Benchmark for C6H4BClF3NO2 (C2/c)

Volume
- experiment: 12.17 Å³/atom (120 K, diffraction)
- calculated, SevenNet-0+D3(BJ) (machine-learned potential): 11.42 Å³/atom
- calculated, rVV10: 11.54 Å³/atom
- calculated, HSE06+D3: 12.09 Å³/atom
- calculated, r²SCAN+D3(BJ): 11.64 Å³/atom
- calculated, r²SCAN+D3(BJ)-ATM: 11.8 Å³/atom
- calculated, r²SCAN+rVV10: 11.29 Å³/atom